Measurements on unstrained ZnO (P63mc) find a volume of 11.90 Å³/atom (293 K, diffraction). At the PBEsol level, ZnO ((0001) plane strained biaxially by -1.5%) shows a V/N of 11.6 Å3/atom.
At the PET-MAD-S 1.6 (machine-learned potential) level, TiMo₂ in I4/mmm (remark: without LO-TO splitting) shows a maximum zone-center phonon frequency (no LO-TO splitting) of 262 cm⁻¹.
As measured, TaC (Fm-3m) has a plasma energy of 7.9 eV (fit to optical phase data). According to rev-vdW-DF2, rock-salt TaC in Fm-3m has a D(E) averaged from about 0.4 eV below to about 0.4 eV above EF of 0.314 states/eV per atom, a direction-averaged Drude plasma frequency of 8.170 eV and a mean ρ0 × λ over crystal directions of 7.029 10⁻¹⁶ Ω m².
According to PET-OMAD-S (machine-learned potential), Ga2SbP in P-4m2 has an incompressibility of 61 GPa.